Calculated properties

As measured, BP (F-43m) has a volume of 11.77 Å³/atom (diffraction). rev-vdW-DF2 predicts that BP (boron phosphide) (Fmm2, no. 42) has a volume of 16.4 Å³/atom.